When a (010) surface slab of LaYIrGa (about 10 Å thick (on the ordered crystal's own axes)) is calculated with GGA-PBEsol, the cell parameter a is 4.352 Å, the b is 10.32 Å, the avg. NN distance rNN is 2.706 Å and the separation of the outermost nuclei along the surface normal is 8.472 Å.

When W2NiP3 (C2/m) is calculated with r²SCAN, the cell parameter a is 12.58 Å, the b is 3.267 Å, the cell parameter along the c axis is 8.471 Å, the D_calc is 10.26 g/cm3, the avg. NN distance rNN is 2.338 Å and the lattice parameter β (conventional cell) is 105.1 deg.

When a neutral titanium-site vacancy (V_Ti) in Hf2TiS2Se4 (P-3m1) (36-atom cell, from the pure elements) is calculated with rVV10, the ΔEf is 6.7 eV.

When a (001)-oriented surface of K2OsBr6 (C2/m) (17.8 Å film) is calculated with HSE, the avg. NN distance rNN is 2.689 Å, the height difference between the highest and lowest nuclei in the film is 15.73 Å and the minimum interatomic distance is 2.443 Å.

We ran r2SCAN+D4 on a (100)-oriented surface of La5GaSe4 (I4/m) (4.8 Å film) and found that its work function φ is 2.6 eV.

When a 2D sheet of MoTlOCl4 is calculated with HSE, the EA is 5.0 eV.

We ran MACE-MPA-0 (machine-learned potential) on Ti4Ga5Sn (P4/m) and found that its heat of formation is -0.4 eV/atom.

When a neutral iridium-site vacancy (V_Ir) in SrIrCuO5 (C2/c) (32-atom cell) is calculated with r²SCAN (remark: doubtful: the cell, or its vacuum, may be too small for this result), the electronic DOS in a window of about ±0.4 eV centered on the Fermi energy is 0.393 states/eV per atom, the spin polarisation of the electronic states near the Fermi level is -29.23 %, the net spin magnetization integrated over the cell is 1.058 μ_B and the largest local spin magnetic moment μ_spin is 0.916 μ_B.

We ran PET-OMat-S (machine-learned potential) on indium replacing antimony (In_Sb) in SrAgCu2Sb2 (P-3m1) (1 in 8) and found that its substitution energy is 0.4 eV.

We ran HSE on Nb2CoIr5 (I4/mmm) and found that its heat of formation is -0.6 eV/atom.

When a neutral tellurium-site vacancy (V_Te) (site 1 of 3) in Y6InTe5 (C2/m) (36-atom cell, from the pure elements) is calculated with MS-PBEl (remark: doubtful: it includes the strain energy of another functional's geometry), the ΔEf is 3.6 eV.

When a neutral Al vacancy (next to 4 P) in Ga2Al2P3As (P3m1) (32-atom cell) is calculated with r²SCAN (remark: doubtful: the moment doesn't fit the electron count, so bands are partly filled on this k-mesh), the net spin magnetization integrated over the cell is 1.222 μ_B and the largest local spin magnetic moment μ_spin is 0.397 μ_B.

When a neutral Pd vacancy in Ca3Pd2Ag7 (C2/m) (36-atom cell) is calculated with HSE, the electronic DOS in a window of about ±0.4 eV centered on the Fermi energy is 0.334 states/eV per atom.

We ran AM05 on a neutral Li interstitial in Cs4Au2AsBi (Amm2) (32-atom cell, from the pure elements) (remark: doubtful: it includes the strain energy of another functional's geometry) and found that its ΔEf is 0.9 eV.

We ran r²SCAN on a neutral Si vacancy in Mg2RhSi (P63/mmc) (32-atom cell) and found that its average outward breathing displacement of the defect's nearest neighbours is 0.132 Å and its largest host-atom relaxation distance is 0.178 Å.

When LaAg2Al3 (P6/mmm) is calculated with HSE, the electronic DOS in a window of about ±0.4 eV centered on the Fermi energy is 0.227 states/eV per atom.

We ran r²SCAN on a (100)-oriented surface of Be2SnGeP4 (I-4) (13.2 Å film) (remark: doubtful: the cells may differ in a second way, such as a distortion that only some of them made, so their differences needn't come from the stated change) and found that its surface energy γ is 1.1 J/m².

When SnGe3RuP4 (P1) is calculated with r²SCAN, the heat of formation is -0.2 eV/atom.

When Ta8Ni (I4/mmm) is calculated with r²SCAN, the atomic volume is 17 Å³ per atom.

We ran rev-vdW-DF2 on a (101)-oriented surface of Ca5RhPd4 (P4/mmm) (10.3 Å film) and found that its work function φ is 3.0 eV.

We ran DFT-LDA on the (110) surface of Mg2ZrTi (P4mm) (10.5 Å film) and found that its work function φ is 3.7 eV.

When a neutral Mg interstitial in Ba2Mg3Al (R-3m) (24-atom cell, from the pure elements) is calculated with DFT-LDA (remark: doubtful: it includes the strain energy of another functional's geometry), the ΔEf is 0.6 eV.

When the (100) surface of Zn2CdTe3 (Cmc21) (19.7 Å film) is calculated with optB86b-vdW, the EA is 4.1 eV.

When a neutral nitrogen-site vacancy (v_N) (next to 6 Nb) in Nb3V2C2N3 (P3m1) (40-atom cell, from the pure elements) is calculated with r²SCAN, the ΔEf is 3.5 eV.

We ran HSEsol+SOC on a (101)-oriented surface of TiTa4Nb5 (P4/mmm) (9.6 Å film) and found that its calculated Eg is 0.0 eV.

We ran HSE on Mg7ZnO8 (Cm) and found that its cell parameter a is 21.09 Å, its b is 3.280 Å and its cell parameter along the c axis is 5.674 Å.

We ran DFT-LDA on phosphorus replacing tellurium (P_Te) in CsAlTe2 (C2/c) (1 in 24) and found that its net spin magnetization integrated over the cell is 1 μ_B and its largest local spin magnetic moment μ_spin is 0.695 μ_B.

We ran HISS on a (11-20)-oriented surface of KScS2 (R-3m) (5.7 Å film) and found that its calculated Eg is 3.1 eV.

We ran r2SCAN0 on Pb substituting for Na in NaLaNiWO6 (P21/m) (1 in 4) and found that its calculated largest spacing between adjacent energy levels near the Fermi level is 4.074 eV, its calculated ε(lowest unoccupied) − ε(highest occupied) is 0.454 eV, its net spin magnetization integrated over the cell is 7 μ_B and its largest local spin magnetic moment μ_spin is 1.788 μ_B.

When antimony replacing sulfur (Sb_S) (site 2 of 3) in enargite-type Cu3PS4 (6.25% Sb) is calculated with r²SCAN, the cell parameter a is 7.231 Å, the b is 6.356 Å, the cell parameter along the c axis is 6.120 Å, the average distance from the dopant site to its 4 nearest neighbors is 2.476 Å and the relative variation of the volume per atom is 2.568 %.

In experiments on Ag3AuSe2 (I4132), the formation enthalpy is -77 kJ/mol, or -0.133 eV per atom (at 298 K, by galvanic cell measurements). When Ag3AuSe2 (R32) is calculated with r²SCAN (remark: doubtful: it includes the strain energy of another functional's geometry), the heat of formation is -0.1 eV/atom.

We ran HSE06+D3(BJ) on aluminum replacing silicon (Al_Si) in 1T-SiTe2 (4.17% Al) and found that its electronic DOS in a window of about ±0.4 eV centered on the Fermi energy is 0.346 states/eV per atom.